DFT results

crystal & space group & case & method & remark & ω_max(Γ) [1/cm] & experiment \\
\hline
indium gallium arsenide (In3Ga2As5) & R3m & (0001) biaxial strain, ε = +3% & r²SCAN & without LO-TO splitting & 256 & unstrained In0.6Ga0.4As (alloy, F-43m): highest zone-centre phonon 255 cm⁻¹ (far-infrared reflectivity) \\
scandium tin selenide (Sc2SnSe5) & P-1 & - & rVV10 & without LO-TO splitting & 245 & - \\
Ta-Nb-Mo compound TaNb3Mo4 & Pmmm & uniaxially strained by +1.6% along [010] & HSE06 & without LO-TO splitting & 258 & - \\
lanthanum zinc palladium oxide (La2ZnPdO6) & R-3 & - & PBEsol & without LO-TO splitting & 624 & - \\
strontium nickel arsenide (SrNi2As2) & I4/mmm & (100) biaxial strain, ε = +3% & HSE12s & without LO-TO splitting & 235 & - \\
Ge6SiC & P3m1 & +1.5% biaxial strain parallel to (0001), zero out-of-plane strain & GFN1-xTB (tight binding) & without LO-TO splitting & 530 & - \\
Zn-Ga-Al compound Zn2GaAl & C2/m & external pressure of 8 GPa & HSE06 & without LO-TO splitting & 291 & - \\
Fr2NbOF5 & I4mm & -4.5% uniaxial strain along [100] & PBEsol & without LO-TO splitting & 868 & - \\